Computed values

orthorhombic MgSiN2 (Pna2_1) | first-order quasi-harmonic phonons in HSE06 (with r²SCAN's k-mesh correction) | vibrationally corrected HSE06 volume V at room temperature 10.67 A^3/atom | fraction of the positive expansion contribution compensated by NTE modes (mode Grüneisen parameter γ_i < 0) at room temperature, calculated with HSE06 2 %
alpha-Sr3(PO4)2 (R-3m) | first-order quasi-harmonic phonons in HSE06 (with r²SCAN's k-mesh correction) | vibrationally corrected HSE06 volume V at room temperature 13.14 A^3/atom | fraction of the positive expansion contribution compensated by NTE modes (mode Grüneisen parameter γ_i < 0) at room temperature, calculated with HSE06 0.00 %; vs observed: volume = 12.69 Å³/atom (diffraction)